Simulation summary

Within DFT-LDA, NbSiC2 (space group R3m) is found to have an enthalpy of formation of 0.14 eV/atom. Within GGA-PBEsol, CsNaLi2Sn2S4 (space group Cm) is found to have an enthalpy of formation of -0.92 eV/atom. Zr6CB5 (space group P4/mmm) was studied in TM, where its enthalpy of formation equals -0.50 eV/atom. chalcopyrite silver indium telluride was studied in PET-OMAD-S (machine-learned potential), where its enthalpy of formation equals -0.21 eV/atom. Experimentally, AgInTe2 (I-42d) has a formation enthalpy of -115 kJ/mol (at 298 K, by electromotive force measurements). Fe3Sn2Pb (space group P-6m2) was studied in MACE-MPA-0 (machine-learned potential), where its enthalpy of formation equals 0.14 eV/atom. Within GGA-PBEsol, TaNbC (space group Fmmm) is found to have an enthalpy of formation of -0.21 eV/atom. Within SevenNet-l3i5 (machine-learned potential), SrPt2Au3 (space group P6/mmm) is found to have an enthalpy of formation of -0.40 eV/atom. Within HSE06 hybrid DFT, Ru3Rh (space group Pm-3m) (remark: doubtful: it includes the strain energy of another functional's geometry) is found to have an enthalpy of formation of 0.10 eV/atom. LaInS2 (space group Pmma) was studied in r2SCAN meta-GGA, where its enthalpy of formation equals -1.27 eV/atom. MgZrSiO5 (space group Cc) was studied in MACE-MPA-0 (machine-learned potential), where its enthalpy of formation equals -3.12 eV/atom. Zr4ZnGa (space group I422) was studied in HSE06 hybrid DFT (remark: doubtful: it includes the strain energy of another functional's geometry), where its enthalpy of formation equals -0.33 eV/atom. Within optB86b-vdW, Fr2AsOCl5 (space group I4mm) (remark: doubtful: it includes the strain energy of another functional's geometry) is found to have an enthalpy of formation of -1.38 eV/atom.